DFT results

Crystal, Symmetry, Case, Method, Remark, Result, expt.
Bi3Se4, R-3m, -2% uniaxial strain along [0001], rev-vdW-DF2, -, volume 28.8 Å³ per atom, unstrained Bi3Se4 (R-3m): volume = 29.67 Å³/atom (diffraction)
Na₃TeF, #221, "under biaxial strain of +1.5% in the (001) plane, other dimensions fixed", revTPSS, -, mean electron mass 0.24 electron masses, -
ScZn3AlO6, R3m, at 4.5 GPa, DFT (LDA), -, hole mass (harmonic mean over directions) 1.100 m_e, -
Cu₃Ta, #194, -, vdW-DF-cx, without LO-TO splitting, top optical phonon 245 cm⁻¹, -
WSr₂O₄, #139, biaxially strained by +3% in the (100) plane, DFT-r2SCAN, -, "density of states within about 0.2 eV of the Fermi level 0.297 states/eV per atom; energy relative to the unstrained cell 16.48 meV/atom; mean in-plane stress, positive in tension 6.062 GPa", -
MnCo2Tl3, P4/mmm, -, DFT-PBEsol, -, volume 16.5 Å³ per atom, -
CoSr₂O₃Cl, #129, FM spin arrangement, DFT-HSE06, "doubtful: the run may have ended in a false, metastable or unconverged electronic or spin state", largest spin moment on one atom 2.345 μB, "CoSr2O3Cl (P4/nmm): ordered moment = 2.82 μB (for Co, 3 K, neutron powder diffraction)"
Sn3Si5C8, P3m1, -, rev-vdW-DF2, -, energy of formation 0.64 eV per atom, -
PbAgLa, #186, -, DFT-r2SCAN, -, density 9.098 g/cm³; mean distance to the nearest neighbour 3.021 Å; lattice constant a 4.905 Å; lattice constant c 7.953 Å; mean distance from the Ag site to its 10 nearest neighbours 3.290 Å, -
Ta₃SiC, #63, -, DFT-HSE06, -, volume 14.1 Å³ per atom, -
Mg₃BeS₄, #121, -, DFT-r2SCAN, -, bulk modulus 69 GPa, -
AuFe₂WN, #123, -, PBEsol+SOC, not the ground state, "density of states within about 0.2 eV of the Fermi level 0.941 states/eV per atom; largest spin moment on one atom 2.329 μB; largest orbital moment on one atom, in size 0.103 μB", -
Heusler AlCo₂Ti, #225, -, DFT-HSE06, doubtful, calculated band gap 0.00 eV, -
Zn₄PbS₃Se₂, #44, -, DFT-PBEsol, doubtful, mean electron mass 0.57 electron masses, -
Ca4PtAg, C2/c, +2.4% biaxial strain in the (001) plane, DFT-r2SCAN, -, lattice constant a 9.654 Å; lattice constant b 13.99 Å; lattice constant c 6.719 Å; density 4.137 g/cm³; mean distance to the nearest neighbour 2.996 Å; shortest distance from Pt to its first shell of neighbours 2.923 Å, -
Ga₁₂AuPtSr₂, #139, "under biaxial strain of +3% in the (100) plane, other dimensions fixed", DFT-PBEsol, -, "density of states within about 0.4 eV of the Fermi level 0.304 states/eV per atom; energy relative to the unstrained cell 16.45 meV/atom; mean in-plane stress, positive in tension 4.159 GPa", -
TiTaSi₄, #13, biaxially strained by -0.75% in the (100) plane, DFT-r2SCAN, -, "density of states within about 0.4 eV of the Fermi level 0.263 states/eV per atom; energy relative to the unstrained cell 1.883 meV/atom; mean in-plane stress, positive in tension -2.929 GPa", -
Al₁₅AgNi₂Nb₃, #8, -, DFT-HSE06, -, density of states within about 0.4 eV of the Fermi level 0.322 states/eV per atom, -
ZnCaC₂O₆, #148, -, DFT-r2SCAN, -, static permittivity 9.3, -
K4InBrCl4, Cm, -1.2% biaxial strain in the (001) plane, DFT-HSE06, -, calculated band gap 4.01 eV, -
Ag₅Ni, #65, fixed PdAg₅ cell, optB88-vdW, -, density of states within about 0.2 eV of the Fermi level 0.389 states/eV per atom, -
wurtzite GaP, -, external pressure of 4 GPa, DFT (LDA), doubtful, mean electron mass 0.31 electron masses, "GaP (F-43m): electron mass = 0.25 m_e (n-type, cyclotron mass, B along [100], pulsed-field cyclotron resonance)"
CoCdCsH₆, #149, external pressure of 12 GPa, DFT-r2SCAN, -, volume 11.0 Å³ per atom, -
CoFe₆, #166, external pressure of 4.5 GPa, HSEsol, -, calculated band gap 0.00 eV, -